1. SnPbBaF<sub>6</sub> (#129): r2SCAN+rVV10 atomic volume 16.8 Å3/atom
2. BaSrTi<sub>2</sub>O<sub>6</sub> (BST50) (#160): r2SCAN atomic volume 12.5 Å3/atom
3. InNi<sub>5</sub>Ca<sub>3</sub> (#164): PBE atomic volume 17.3 Å3/atom
4. Li2ZrN2 (P-3m1): r2SCAN atomic volume 10.1 Å3/atom
5. BaAuSi (P63/mmc): r2SCAN+rVV10 atomic volume 26.8 Å3/atom
6. Nd3CuAl5 (P-62m): r2SCAN atomic volume 22.6 Å3/atom
7. VNbO<sub>5</sub> (#62): r2SCAN+rVV10 atomic volume 16.4 Å3/atom
8. TiGeSi<sub>2</sub>O<sub>8</sub> (#115): r2SCAN+rVV10 atomic volume 11.7 Å3/atom
9. Co<sub>3</sub>Cr (#221), spin polarization neglected: PBE atomic volume 10.5 Å3/atom
10. SmScPd (P-62m): r2SCAN atomic volume 23.7 Å3/atom
11. PtIn (P6/mmm): PBE atomic volume 21.1 Å3/atom
12. PaAuHg2 (Fm-3m): r2SCAN atomic volume 22.4 Å3/atom
13. Ba<sub>4</sub>Sb<sub>2</sub>Te (#122): r2SCAN+rVV10 atomic volume 40.7 Å3/atom
14. SrCeN2 (R-3m): HSE06 atomic volume 16.8 Å3/atom; vs experiment: volume 17.00 Å³/atom (diffraction)
15. α-BiB3O6 (C2): r2SCAN atomic volume 11.4 Å3/atom; vs experiment: volume 11.13 Å³/atom (diffraction)
16. LaSCl (lanthanum sulfide chloride) (#166): r2SCAN+rVV10 atomic volume 26.8 Å3/atom; vs experiment: LaSCl (Pbcm): volume 28.01 Å³/atom (diffraction)
17. Be<sub>3</sub>As<sub>2</sub>O<sub>6</sub> (#217): r2SCAN atomic volume 10.9 Å3/atom
18. TlCuBeSe2 (I-4m2): r2SCAN+rVV10 atomic volume 20.3 Å3/atom
19. Tl<sub>5</sub>La<sub>3</sub> (#63): PBE atomic volume 30.7 Å3/atom
20. ZnPt (#221): r2SCAN atomic volume 14.1 Å3/atom; vs experiment: ZnPt (P4/mmm): volume 14.40 Å³/atom (diffraction)
21. PdTmAs (#62): r2SCAN atomic volume 18.5 Å3/atom
22. Sn<sub>3</sub>Tl<sub>2</sub>O<sub>7</sub> (#2): r2SCAN atomic volume 17.4 Å3/atom
23. Au<sub>4</sub>Ca<sub>3</sub> (#51): PBE atomic volume 25.0 Å3/atom
24. BiAlTeO6 (P312): r2SCAN+D4 atomic volume 12.3 Å3/atom